## CdSiN2 (space group R3m), (11-20) surface plane, 6.3 Å slab
WC results
calculated lowest direct band-gap energy E_dir: 0.806 eV

## brucite H2MgO2
HSE06@PBE results
calculated lowest direct band-gap energy E_dir: 6.404 eV

## Ge2Sc2SeTe4 (space group Cm), (010) surface, 5.8 Å film
HSE results
calculated lowest direct band-gap energy E_dir: 2.265 eV

## InI (indium(I) iodide) (space group Cmcm), (010) surface plane, 6.2 Å slab
LDA results
calculated lowest direct band-gap energy E_dir: 1.835 eV

## hexagonal molybdenum ditelluride, nanosheet, number of layers: 2
HSE06@PBE results
calculated lowest direct band-gap energy E_dir: 1.597 eV
observed: bulk MoTe2 (P63/mmc): smallest direct gap 1.03 eV (room-temperature photoluminescence)

## CdHgSeTe (space group P3m1), (11-20) surface plane, 6.8 Å slab
GGA-PBE results
calculated lowest direct band-gap energy E_dir: 1.339 eV

## LiTaO3 (space group Cmcm)
GGA-PBEsol results
calculated lowest direct band-gap energy E_dir: 3.719 eV
observed: LiTaO3 (R3c): smallest direct gap 4.9 eV (298 K)

## MgSiN2 (magnesium silicon nitride) (space group R3m), (11-20) surface plane, 9.2 Å slab
HSE06@PBE results
calculated lowest direct band-gap energy E_dir: 2.877 eV
observed: MgSiN2 (Pna21): smallest direct gap 6.35 eV (film, optical transmittance)

## Sn (space group P63/mmc), (0001) surface, 3.8 Å film, hydrogen-capped
GGA-PBEsol results
calculated lowest direct band-gap energy E_dir: 0.648 eV
observed: bulk Sn (α, Fd-3m): band gap 0.0 eV (300 K)

## ordered In0.5Ga0.5S (space group R3m), nanosheet, number of layers: 4
rev-vdW-DF2 results
calculated lowest direct band-gap energy E_dir: 0.752 eV

## GeSc2Te4 (space group I-4m2)
GGA-PBE results
remark: doubtful: the gap is so narrow that the bands may be crossed or inverted
calculated lowest direct band-gap energy E_dir: 0.128 eV

## 1T-HfSe2 (space group P-3m1), sheet, 3 layers
PBE0@PBE results
calculated lowest direct band-gap energy E_dir: 3.007 eV
observed: bulk HfSe2 (1T, P-3m1): smallest direct gap 2.02 eV (reflectivity)

## SnSi2Ge3 (space group Pmn2_1), (100) surface plane, 8.2-Å-thick slab passivated with hydrogen
GGA-PBE results
calculated lowest direct band-gap energy E_dir: 1.259 eV

## P2S3 (diphosphorus trisulfide) (space group P-1)
PBE0@PBE results
calculated lowest direct band-gap energy E_dir: 3.482 eV

## SnGeO4 (space group P2/c), (001) surface, 5.1 Å film
r²SCAN results
calculated lowest direct band-gap energy E_dir: 3.275 eV

## KInS2 (space group I-42d)
HSE06@PBE results
calculated lowest direct band-gap energy E_dir: 2.905 eV